First-principles data

We ran HSE on GaAlLi2I8 (space group C2) and found that its theoretical direct gap E_g,dir is 3.811 eV.

We ran GGA-PBEsol on LiZrIrSi (space group F-43m) and found that its theoretical direct gap E_g,dir is 2.047 eV.

We ran vdW-DF-cx on AgMg2GaO4 (space group I-42m) and found that its theoretical direct gap E_g,dir is 1.369 eV.

When GeSSe (space group I212121) is calculated with mTASK, the theoretical direct gap E_g,dir is 3.159 eV.

When Al3GaPAs3 (space group Cm) (at the lattice parameters of GaAl3PSb3) is calculated with HSE12s, the theoretical direct gap E_g,dir is 1.197 eV.

When B1 magnesium selenide is calculated with GGA-PBEsol, the theoretical direct gap E_g,dir is 2.520 eV. When MgSe (zinc blende, F-43m) is measured, the band gap is 4.05 eV (300 K).

We ran LDA on RbKCaH4 (space group I4mm) (+3.6% shear strain between [001] and [100]) and found that its theoretical direct gap E_g,dir is 2.961 eV.

When SnGeSi4 (space group I-4m2) (-2.25% (001) biaxial strain) is calculated with r²SCAN0, the theoretical direct gap E_g,dir is 1.693 eV.

When Be2KBO3F2 (space group R32) (ε_biax = -2.25% in the (10-10) plane, all other strains zero) is calculated with HSE, the theoretical direct gap E_g,dir is 8.309 eV. As measured, unstrained Be2KBO3F2 (R32) has an optical gap of 8.43 eV (UV absorption edge).

When MoV2O8 (space group Cmm2) (under uniaxial strain of -1.5% in the [010] direction) is calculated with HSE, the theoretical direct gap E_g,dir is 2.708 eV.

We ran WC on Cd2MgS3 (space group P3m1) (-3% (0001) biaxial strain) and found that its theoretical direct gap E_g,dir is 1.260 eV.

We ran GLLB-SC on YRbS2 (space group P63/mmc) and found that its theoretical direct gap E_g,dir is 5.232 eV.